Q: What does HSE06 give for rhombohedral Cd4HgSe5 (R3m) (4 GPa)?
A: The computed lowest direct band-gap energy E_dir is 1.083 eV.

Task: estimate the r2SCAN result for BaPtTe (I41md) (remark: doubtful: the gap is so narrow that the bands may be crossed or inverted).
Answer: computed lowest direct band-gap energy E_dir 0.055 eV

Q: What does HSE06 give for tetragonal Mg3BN3 (P4/mmm) (biaxial ε_∥ = +0.8%, (001) plane)?
A: The computed lowest direct band-gap energy E_dir is 1.506 eV.

Task: estimate the HSE06 result for CsAg2Cl2I (P21/m).
Answer: computed lowest direct band-gap energy E_dir 3.539 eV, Hill shear modulus 2.25 GPa, VRH Young's modulus 6.12 GPa, Poisson's ratio from the Hill-averaged bulk and shear moduli 0.359, polycrystalline longitudinal sound velocity 1.560 km s⁻¹ and transverse sound velocity v_t of the polycrystalline aggregate 0.731 km s⁻¹

Q: What does HSE12s give for cubic Na2PtF6 (Fm-3m)?
A: The computed lowest direct band-gap energy E_dir is 5.432 eV.

Task: estimate the DSH result for tetragonal Mg3ZnS4 (I-42m).
Answer: computed lowest direct band-gap energy E_dir 5.098 eV

Task: estimate the DD-r²SCANH result for rhombohedral Sn2SeS3 (R-3m).
Answer: computed lowest direct band-gap energy E_dir 1.872 eV

Q: What does HSE06 give for cubic Ba2AlAsO6 (Fm-3m)?
A: The computed lowest direct band-gap energy E_dir is 2.211 eV.

Task: estimate the PBEsol result for chalcopyrite ZnSnN2 (remark: doubtful: the gap is so narrow that the bands may be crossed or inverted).
Answer: computed lowest direct band-gap energy E_dir 0.038 eV

Task: estimate the HSE06 result for orthorhombic MgB2C2 (Pnnm) (shear strain of +3.6% between the [010] and [001] directions).
Answer: computed lowest direct band-gap energy E_dir 2.610 eV

Task: estimate the DSH result for monoclinic KSbS2 (C2/c).
Answer: computed lowest direct band-gap energy E_dir 2.830 eV
In experiments on KSbS2 (C2/c), the band gap is 1.67 eV (polycrystal, 300 K, database entry flagged as not calculated).

Q: What does HSE06+D3(BJ) give for HfSe2 (R-3m) (at 1 GPa)?
A: The computed lowest direct band-gap energy E_dir is 2.177 eV.
As measured, HfSe2 (1T, P-3m1) at ambient pressure has a smallest direct gap of 2.02 eV (reflectivity).

Q: What does sX-LDA give for BaSr3Mg2P4 (Cm)?
A: The computed lowest direct band-gap energy E_dir is 1.543 eV.

Task: estimate the HSE12s result for NaAgTe (F-43m).
Answer: computed lowest direct band-gap energy E_dir 1.504 eV

Q: What does PBEsol give for tetragonal InGaN2 (I-42d)?
A: The computed lowest direct band-gap energy E_dir is 0.414 eV.
As measured, In0.5Ga0.5N (alloy, wurtzite, P63mc) has a band gap of 1.75 eV (film, 295 K, optical absorption).

Q: What does r2SCAN give for K2CdSnS4 (C2) (+1.6% uniaxial strain along [010], other dimensions held)?
A: The computed lowest direct band-gap energy E_dir is 2.406 eV.

Task: estimate the MGGAC result for rhombohedral Sn7STe6 (R-3m) (lattice parameters set to Pb7STe6 values).
Answer: computed lowest direct band-gap energy E_dir 0.461 eV

Q: What does B1WC give for tetragonal SrBeSi2As4 (I-4)?
A: The computed lowest direct band-gap energy E_dir is 0.736 eV.

Task: estimate the HSE06 result for Ba2WO5 (Pnma) (+3.6% uniaxial strain along [100], other dimensions held).
Answer: computed lowest direct band-gap energy E_dir 4.345 eV
In the lab, unstrained Ba2WO5 (Pnma) shows a band gap of 3.9 eV (powder, UV-vis diffuse reflectance).

Q: What does HSE06 give for rhombohedral MgGa2HfO6 (R3) (uniaxially strained by -2.4% along [11-20])?
A: The computed lowest direct band-gap energy E_dir is 5.452 eV.

Q: What does HSE06 give for hexagonal BaInBO3F2 (P63/m)?
A: The computed lowest direct band-gap energy E_dir is 6.025 eV.

Q: What does HSE06 give for rhombohedral Sn3Si5 (R3m) (8 GPa)?
A: The computed lowest direct band-gap energy E_dir is 0.779 eV.

Q: What does DD-PBE0 give for ZnO (biaxial ε_∥ = -2%, (10-10) plane)?
A: The computed lowest direct band-gap energy E_dir is 2.954 eV.
Measurements on unstrained ZnO (P63mc) find a band gap of 3.3 eV (298 K).

Task: estimate the HSE06 result for tetragonal Fr2RhF5 (P4/mmm) ((001) biaxial strain, ε_∥ = -3%, ε_⊥ = 0).
Answer: computed lowest direct band-gap energy E_dir 2.600 eV and maximum site-projected spin moment 0.001 μB

Task: estimate the HISS+SOC result for tetragonal CdIn2SnAs4 (I-42m).
Answer: computed lowest direct band-gap energy E_dir 0.605 eV and orientationally averaged effective hole mass (harmonic average) 0.088 m_0

Task: estimate the HSE06 result for tetragonal InGa2P3 (I-4m2) (2 GPa).
Answer: computed lowest direct band-gap energy E_dir 2.184 eV

Task: estimate the HSE06 result for orthorhombic ScAgHfS4 (Imma) (lattice parameters set to ScAgTiS4 values).
Answer: computed lowest direct band-gap energy E_dir 1.193 eV

Q: What does evGW0@PBEsol give for LiTaPtZn (F-43m)?
A: The computed lowest direct band-gap energy E_dir is 1.713 eV.

Q: What does DD-r²SCANH give for trigonal SrAg2Se2 (P-3m1)?
A: The computed lowest direct band-gap energy E_dir is 1.794 eV.

Q: What does r²SCAN+D3(BJ)-ATM give for rhombohedral Zn6S5Se (R3m)?
A: The computed lowest direct band-gap energy E_dir is 2.174 eV.

Task: estimate the DD-r²SCANH result for orthorhombic TiGeO4 (Pmc21).
Answer: computed lowest direct band-gap energy E_dir 5.688 eV

Task: estimate the MS-B86bl result for monoclinic InGa5Se5S (Cm).
Answer: computed lowest direct band-gap energy E_dir 1.252 eV